1. praseodymium cuprate in Cmce: r2SCAN+U volume per atom 13.4 Å3/atom [lab value: Pr2CuO4 (I4/mmm): volume = 13.69 Å³/atom (diffraction)]
2. Ti2Ir2GaAl in P-6m2: DFT (r2SCAN) net spin moment 0.00 μ_B/atom